First-principles data

Within GGA-PBE, NiAu in R-3m ((0001) biaxial strain, ε = -1%) is found to have a magnetization M of 0.20 Bohr magnetons per atom.

A sheet of Hf3Se5Te (+1.6% uniaxial strain along a shortest lattice vector, other dimensions held) was studied in HSE06@PBE, where its electron affinity equals 4.50 eV.

Na2SrGeS4 in I-42m (+3% uniaxial strain along [001], other dimensions held) was studied in r²SCAN, where its E<sub>strain</sub> equals 3.714 meV atom⁻¹ and its σ<sub>uniaxial</sub> (tensile > 0) equals 1.644 GPa.

Within GGA-PBE, a sheet of Bi2InSbTe6 (+0.5% biaxial strain in its plane) is found to have an E<sub>strain</sub> of 0.228 meV atom⁻¹ and a mean normal membrane stress (tension positive) of 0.333 N/m.

Measurements on ScNbO4 (monoclinic wolframite-type, P2/c) find a band gap of 4.8 eV (powder, UV-vis diffuse reflectance). ScNbO4 in P-4m2 was studied in GW (G0W0@PBE), where its computed minimum direct band gap equals 3.104 eV.

When NaInS2 (rhombohedral layered, R-3m) is measured, the highest zone-centre phonon is 293 cm⁻¹ (film, 300 K, Raman). Within PET-OMat-S (machine-learned potential), NaInS<sub>2</sub> in R-3m (remark: without LO-TO splitting) is found to have a highest optical phonon frequency at Γ of 271 cm⁻¹.

Within GGA-PBEsol, WTi<sub>3</sub>C<sub>4</sub> in R-3m ((0001) biaxial strain, ε = -1%) is found to have a unit-cell edge length a of 3.009 Å, a c of 30.12 Å, a crystallographic density D<sub>x</sub> of 7.920 g/cm^3, an average nearest-neighbour interatomic distance of 2.138 Å, a min. C–1NN distance of 2.128 Å and a largest C–ligand distance in the first coordination shell of 2.153 Å.

Within WC, 1T-MoTe2 in P-3m1 is found to have an electronic density of states near the Fermi level (within about 0.2 eV) of 0.391 states/eV per atom and a ⟨v<sub>F</sub>⟩ of 3.351 10⁵ m/s.